First-principles data

We ran PBE0 on ordered inverse spinel TiMg$_{2}$O$_{4}$ and found that its formation energy per atom is -3.0 eV/atom. Experiment gives TiMg2O4 (Fd-3m) a formation enthalpy of -2164 kJ/mol (298 K). When ThOI in P4/nmm, No. 129 is calculated with r2SCAN+rVV10, the formation energy per atom is -2.6 eV/atom. We ran r2SCAN on ReAgBa$_{2}$O$_{6}$ in Fm$\bar{3}$m, No. 225 and found that its formation energy per atom is -2.2 eV/atom. When GdPd2In in Fm-3m is calculated with PBE, the formation energy per atom is -0.8 eV/atom. When MnAg$_{2}$F$_{6}$ in P$\bar{3}$1m, No. 162 is calculated with r2SCAN+U, the formation energy per atom is -2.0 eV/atom. When Au$_{6}$Cs$_{4}$S$_{5}$ in P31m, No. 157 is calculated with r2SCAN+rVV10, the formation energy per atom is -0.7 eV/atom. When Mn$_{2}$KF$_{7}$ in Cmce, No. 64 is calculated with r2SCAN+U, the formation energy per atom is -2.8 eV/atom. We ran r2SCAN on Y6CoInSi in Immm and found that its formation energy per atom is -0.4 eV/atom. We ran r2SCAN+rVV10 on MnZnSe$_{2}$ in I$\bar{4}$2d, No. 122 and found that its formation energy per atom is -0.9 eV/atom. We ran PBE on P$_{4}$O$_{9}$ in R3, No. 146 and found that its formation energy per atom is -1.9 eV/atom. We ran r2SCAN on ZrCu4P3 in R-3m and found that its formation energy per atom is -0.5 eV/atom. We ran r2SCAN+U on Co$_{4}$BaRa$_{3}$O$_{12}$ in Imm2, No. 44 and found that its formation energy per atom is -1.9 eV/atom. We ran r2SCAN+D4 on C$_{3}$H$_{4}$O$_{2}$Se in P2$_{1}$, No. 4 and found that its formation energy per atom is -0.4 eV/atom. When NiCuF$_{4}$ in I4$_{1}$md, No. 109 is calculated with r2SCAN+U, the formation energy per atom is -2.1 eV/atom. We ran r2SCAN on HfAs$_{2}$O$_{6}$F$_{2}$ in P$\bar{3}$, No. 147 and found that its formation energy per atom is -2.2 eV/atom. When BaCsBr$_{3}$ in R3c, No. 161 is calculated with r2SCAN+rVV10, the formation energy per atom is -2.3 eV/atom. We ran PBEsol on PbRh$_{2}$Sc in Fm$\bar{3}$m, No. 225 and found that its formation energy per atom is -0.6 eV/atom. When FeF$_{4}$ in P1, No. 1 is calculated with r2SCAN+U, the formation energy per atom is -2.0 eV/atom. We ran r2SCAN on RuAlCaO$_{5}$ in C2/c, No. 15 and found that its formation energy per atom is -2.4 eV/atom. When Li3Mn2O4 in P-42c is calculated with r2SCAN, the formation energy per atom is -1.9 eV/atom. When ScKOCl$_{2}$ in P4/mmm, No. 123 is calculated with r2SCAN, the formation energy per atom is -2.6 eV/atom. We ran r2SCAN on EuLaOF$_{3}$ in P4/nmm, No. 129 and found that its formation energy per atom is -4.1 eV/atom. We ran PBE on CaSc3O5 in C2/m and found that its formation energy per atom is -3.3 eV/atom. We ran r2SCAN on SrB8O7N4 in C2 and found that its formation energy per atom is -2.2 eV/atom. We ran r2SCAN on ZrTa2ReOs2 in P-3m1 and found that its formation energy per atom is -0.5 eV/atom. We ran r2SCAN on RuMo$_{4}$TiAs$_{4}$ in P4/m, No. 83 and found that its formation energy per atom is -0.3 eV/atom. When Co$_{11}$Th in I4$_{1}$/amd, No. 141 is calculated with r2SCAN, the formation energy per atom is -0.1 eV/atom. We ran r2SCAN+rVV10 on Ta4W4NiSe in P4/nmm and found that its formation energy per atom is -0.2 eV/atom. We ran PBE on SmOBr in P4/nmm and found that its formation energy per atom is -2.9 eV/atom. In experiments on it, the formation enthalpy is -941.3 kJ/mol (with estimated heat capacities, at 298 K, by Knudsen effusion). When Sc$_{2}$O$_{6}$S in I$\bar{4}$2m, No. 121 is calculated with r2SCAN, the formation energy per atom is -2.7 eV/atom. We ran r2SCAN on OsNaK$_{2}$O$_{6}$ in Imm2, No. 44 and found that its formation energy per atom is -1.4 eV/atom. When Ti$_{2}$H$_{3}$ in P$\bar{4}$m2, No. 115 is calculated with PBE, the formation energy per atom is -0.4 eV/atom. As measured, TiH1.5 (alloy, Fm-3m) has a formation enthalpy of -98.39 kJ/mol (reaction calorimetry with H2 gas at 323 K).